First-principles data

## Hf3N4 [I-43d]
DFT-r2SCAN results
average volume per atom: 15.3 A^3/atom

## Ag6BiGa [Pmm2], biaxial ε∥ = -1.5%, (001) plane
DFT-PBEsol results
average volume per atom: 18.5 A^3/atom

## fluorite-type SnO2 [Fm-3m]
LAK results
average volume per atom: 11.1 A^3/atom
lab value: SnO2 (P42/mnm): volume = 11.91 Å³/atom (diffraction)

## GeNi4Si3 [R3], biaxial ε∥ = -3%, (0001) plane
MACE-MPA-0 (machine-learned potential) results
average volume per atom: 11.4 A^3/atom

## Ce3ZrO8 [C2/c]
DFT-PBEsol results
average volume per atom: 12.6 A^3/atom

## KLaO6Sn2 [P4/mmm], biaxial ε∥ = +1.5%, (110) plane
PET-OMat-S+D3(BJ) (machine-learned potential) results
average volume per atom: 13.9 A^3/atom

## rutile O2V [P42/mnm]
DFT-PBE results
average volume per atom: 10.1 A^3/atom
lab value: volume = 9.77 Å³/atom (diffraction)

## HfPtSe4 [P2/m]
PBE+D3(BJ) results
average volume per atom: 22.4 A^3/atom

## CaO5Ti2 [Pmmn], 10 GPa
DFT-PBE results
average volume per atom: 11.5 A^3/atom

## Rb2PbCdCl6 [P4/mmm], at 4.5 GPa
PET-MAD-S 1.6 (machine-learned potential) results
average volume per atom: 28.6 A^3/atom

## clinopyroxene GeMgO3, 6 GPa
rigid-ion Morse (force field) results
average volume per atom: 10.8 A^3/atom
lab value: GeMgO3 (C2/c) at ambient pressure: volume = 10.88 Å³/atom (293 K, diffraction)

## BiO3Sc [R3c]
MACE-MPA-0+D3(BJ) (machine-learned potential) results
average volume per atom: 13.8 A^3/atom
lab value: BiO3Sc (C2): volume = 13.73 Å³/atom (diffraction)

## CdErInY [F-43m]
PET-OMat-S (machine-learned potential) results
average volume per atom: 26.0 A^3/atom

## Fe2SSe [P-6m2], 6 GPa
DFT (LDA) results
average volume per atom: 12.0 A^3/atom

## AsBaCa2P [P4mm]
SevenNet-l3i5 (machine-learned potential) results
average volume per atom: 37.2 A^3/atom

## α-GeS
optB88-vdW results
average volume per atom: 22.4 A^3/atom
lab value: volume = 20.48 Å³/atom (diffraction)